First-principles data

Q: What does r2SCAN+D3(BJ) give for the (10-11) surface of SrTiO3 [R-3] (4.4 Å film)?
A: The ionization energy is 5.09 eV.
As measured, SrTiO3 (cubic perovskite, Pm-3m) has an ionisation energy of 7.5 eV ((001) face, photoelectron spectroscopy).

Task: estimate the HSE result for the (001) face of ordered Mg0.5Cd0.5O [Pmmn] (t_film = 12.8 Å).
Answer: ionization energy 5.51 eV

Q: What does HSE06@PBE give for the (010) surface of TaNbO5 [P21/m] (9.6 Å film)?
A: The ionization energy is 7.36 eV.

Task: estimate the HSE result for the (010) surface of Sn2Te5 [C2/m] (8.6 Å film).
Answer: ionization energy 5.03 eV

Q: What does r2SCAN+D3(BJ)-ATM give for the (100) surface of Cd2ZnSeTe2 [Cmc21] (19.8 Å film)?
A: The ionization energy is 5.61 eV.

Task: estimate the r2SCAN+D3(BJ)-ATM result for the (11-20) face of ordered Sc0.5In0.5N [P3m1] (t_film = 7.1 Å).
Answer: ionization energy 4.66 eV

Task: estimate the AM05 result for the (100) face of Cs2VOF5 [I4mm] (t_film = 9.3 Å).
Answer: ionization energy 7.22 eV

Q: What does DFT-LDA give for a two-dimensional structure of Sn3Ge3S4Se8?
A: The ionization energy is 6.00 eV.

Q: What does rVV10 give for a two-dimensional structure of ordered MoS1.5Te0.5 [P2/m] (1-layer-thick film) (remark: doubtful)?
A: The ionization energy is 6.11 eV.

Q: What does HISS give for a (001)-oriented slab of PaCl4 (protactinium tetrachloride) (thickness ≈ 8 Å, I substituted for the outermost Cl)?
A: The ionization energy is 6.88 eV.

Q: What does r2SCAN+D3(BJ) give for a two-dimensional structure of ordered HfS0.5Se1.5 [P2/m] (1-layer-thick film)?
A: The ionization energy is 6.02 eV.

Q: What does r²SCAN give for the (11-20) surface of CsLiTeCl6 [P312] (9.9 Å film)?
A: The ionization energy is 6.50 eV.

Task: estimate the HISS+SOC result for the (110) surface of NaLi2Sb [Fm-3m] (16.7 Å film).
Answer: ionization energy 3.97 eV

Task: estimate the DFT-LDA result for a two-dimensional structure of MnCr2O8 [P-3] (1-layer-thick film).
Answer: ionization energy 8.57 eV

Q: What does r2SCAN+rVV10 give for the (11-20) face of Al5P3AsSb [R3m] (t_film = 8.0 Å)?
A: The ionization energy is 5.43 eV.

Q: What does TASK give for the (100) surface of BeHg3Te4 [I-42m] (12.6 Å film) (remark: doubtful: the cells may differ in a second way, such as a distortion that only some of them made, so their differences needn't come from the stated change)?
A: The ionization energy is 5.17 eV.

Task: estimate the HSE result for the (11-20) face of In5NP4 [R3m] (t_film = 6.1 Å).
Answer: ionization energy 5.63 eV

Q: What does r2SCAN+D3(BJ) give for a two-dimensional structure of Y2GeCl2 [P-3m1] (1-layer-thick film)?
A: The ionization energy is 4.41 eV.

Q: What does MS-B86bl give for the (100) face of K2ThAu2Te4 [C2/m] (t_film = 8.1 Å)?
A: The ionization energy is 4.20 eV.

Task: estimate the GGA-PBEsol result for the (100) face of SrInN [P4/nmm] (t_film = 3.8 Å).
Answer: ionization energy 2.73 eV

Task: estimate the HISS result for the (11-20) surface of Cd2HgSSe2 [P3m1] (4.3 Å film).
Answer: ionization energy 6.48 eV

Q: What does r2SCAN+D3(BJ) give for the (100) surface of Y2ScInN4 [Pmm2] (11.9 Å film)?
A: The ionization energy is 3.63 eV.

Task: estimate the HSE result for the (001) face of K2NaNbSe4 [I-42m] (t_film = 10.9 Å).
Answer: ionization energy 5.81 eV

Q: What does r2SCAN+D4 give for a two-dimensional structure of Sb2Se2S (remark: doubtful)?
A: The ionization energy is 5.46 eV.